Computed values

At the MACE-MPA-0 (machine-learned potential) level, NbW₂AgAl₅ in C2, No. 5 (ε_biax = +0.5% in the (100) plane) shows a mean atomic volume of 15.9 Å^3/atom.

At the rev-vdW-DF2 level, Rb₂TlAlCl₆ in P4/mmm, No. 123 shows a mean atomic volume of 31.5 Å^3/atom.

According to vdW-DF2, In₃Ga₃PAs₅ in R3, No. 146 (+1% uniaxial strain parallel to [0001]) has a mean atomic volume of 28.8 Å^3/atom.

According to MACE-MPA-0 (machine-learned potential), Sc₃HfN₄ in Cmmm, No. 65 has a mean atomic volume of 11.4 Å^3/atom.

According to r2SCAN, Sc₃SiN₂ in P6₃/mmc, No. 194 (under 6 GPa) has a mean atomic volume of 13.4 Å^3/atom.

According to r2SCAN, Ti₄CoAl₃ in Cm, No. 8 has a mean atomic volume of 15.3 Å^3/atom.

At the r2SCAN level, InGaSSe in Pmn21 (+2% biaxial strain in the (001) plane) shows a mean atomic volume of 25.2 Å^3/atom.

According to PBEsol, HgCu8 in I4/mmm has a mean atomic volume of 12.3 Å^3/atom.

According to r2SCAN, Hg₂Mg₅S₄Se₃ in R3m, No. 160 (ε_biax = +4.5% in the (112̄0) plane) has a mean atomic volume of 26.3 Å^3/atom.

According to r2SCAN+D3(BJ), C₁₀H₄Cl₂N₄Te₄ in P2₁/c, No. 14 has a mean atomic volume of 15.8 Å^3/atom.

According to PET-OMat-S+D3(BJ) (machine-learned potential), BF2 in P21/c has a mean atomic volume of 14.3 Å^3/atom. In experiments on it, the volume is 14.07 Å³/atom (diffraction).

According to MACE-MPA-0 (machine-learned potential), Th₄N₂Sb₂SO in C222, No. 21 has a mean atomic volume of 22.5 Å^3/atom.

According to PBEsol, wurtzite-stannite MgCu₂SiS₄ has a mean atomic volume of 18.3 Å^3/atom. When it is measured, the volume is 18.83 Å³/atom (293 K, diffraction).

According to r2SCAN, AgSO₄ in I4̄, No. 82 has a mean atomic volume of 13.4 Å^3/atom.

According to PET-MAD-S 1.6+D3(BJ) (machine-learned potential), Ba2La2Cu2Se3S3 in Pm has a mean atomic volume of 27.3 Å^3/atom.

At the r2SCAN level, Zr₃Ti₃C₂N₄ in Pmm2, No. 25 (-1.2% uniaxial strain parallel to [010]) shows a mean atomic volume of 11.1 Å^3/atom.

At the PET-OMAD-S (machine-learned potential) level, orthoenstatite-type MgGeO₃ shows a mean atomic volume of 11.3 Å^3/atom. In the lab, MgGeO3 (C2/c) shows a volume of 10.88 Å³/atom (293 K, diffraction).

At the PBEsol level, MoNiCuAl in P4mm shows a mean atomic volume of 12.6 Å^3/atom.

At the r2SCAN level, Y₄Ga₃Sn in Pmm2, No. 25 shows a mean atomic volume of 24.8 Å^3/atom.

At the MS-PBEl level, ZrAuSb in Pnma shows a mean atomic volume of 21.1 Å^3/atom.

According to optPBE-vdW, LiAgCu₄Ga₂S₈ in Amm2, No. 38 (under 15 GPa) has a mean atomic volume of 16.5 Å^3/atom.

According to SevenNet-0 (machine-learned potential), MnIrZn₄ in C2/m, No. 12 (+0.5% uniaxial strain parallel to [100]) has a mean atomic volume of 13.7 Å^3/atom.

At the AM05 level, W5Te8 in C2/m shows a mean atomic volume of 23.4 Å^3/atom.

According to MACE-MPA-0 (machine-learned potential), WIrCoCu in F4̄3m, No. 216 has a mean atomic volume of 13.5 Å^3/atom.

According to HSE06, BeCd₃SeTe₃ in Amm2, No. 38 has a mean atomic volume of 30.2 Å^3/atom.

According to HSE06, Ti₃SbO₂ in P3̄m1, No. 164 has a mean atomic volume of 12.6 Å^3/atom.

According to LDA, C₂CuN₂Se₂ in C2/m, No. 12 (under 0.5 GPa) has a mean atomic volume of 16.2 Å^3/atom.

At the r2SCAN level, Sr2IrPt in R3m shows a mean atomic volume of 34.1 Å^3/atom.

At the PBEsol level, WPd₇ in I4/mmm, No. 139 shows a mean atomic volume of 14.6 Å^3/atom.

At the PBEsol+U level, V₂MoO₈ in Cmm2, No. 35 (+0.75% uniaxial strain parallel to [100]) shows a mean atomic volume of 12.9 Å^3/atom. In the lab, unstrained V2MoO8 (Cmm2) shows a volume of 13.18 Å³/atom (diffraction).

According to PET-MAD-S 1.6 (machine-learned potential), SrLaGa₈ in C2/m, No. 12 has a mean atomic volume of 20.4 Å^3/atom.

According to HSE06, Cs3Rb2CuBiSb in R3m (at 4 GPa) has a mean atomic volume of 36.3 Å^3/atom.